First-principles data

Compound; Space group; Functional; Calculated band gap [eV]; experiment
ZnGeN2; P-4m2; HSE06; 2.46; ZnGeN2 (Pna21): band gap = 3.4 eV (vapor-liquid-solid grown, photoluminescence)
H3PO4; R3; r²SCAN; 6.81; -
KN3; Pnnm; PBE0; 6.50; -
LiTi2Cl6; Fdd2; PBE; 0.13; -
MoSi2; C222; PBE; 0.00; -
TlBiO2; P2_1/m; HSE06; 1.92; -
ZnSc2S4; Fd-3m; GW (G₀W₀@r2SCAN); 2.05; optical gap = 2.1 eV (at 300 K, by optical measurement)
LiCuIn2Te4; I-4; DD-r2SCANH with spin-orbit coupling; 1.45; -
CsRbCa2H6; Fm-3m; PBE; 3.21; -
NaInF4; Cmmm; HSE06; 6.77; -
Sr2Ni3F12; R-3; r2SCAN+U; 0.84; -
ZrI3; Pmmn; HSE06; 0.79; -
Na3Cu8Se8; R-3m; r2SCAN+rVV10; 0.00; -
K2HgSnS4; I-42m; HSEsol; 2.96; -
Hf2Al3C4; P6_3/mmc; r²SCAN; 0.00; -
ZnIn2S4; I-42d; r2SCAN+rVV10; 1.88; ZnIn2S4 (hexagonal, P63mc): band gap = 2.5 eV (powder, 300 K, UV-Vis diffuse reflectance)
Rb2Te2; Cmmm; HSE06; 0.71; -
LiCdAlF6; R-3; HSE06; 7.23; -
cotunnite-type TiO2; Pnma; HSE06; 3.33; TiO2 (tetragonal): band gap = 3.05 eV
YZnPO; R-3m; HSE06; 2.05; -
Ag2MgF4; Cmmm; HSE06; 2.98; -
CoCr2Se4; C2/m; HSE06; 1.31; -
Cu2O(SO4); Fddd; HSE06; 3.71; -
LiZrPdTl; F-43m; HSE06; 0.76; -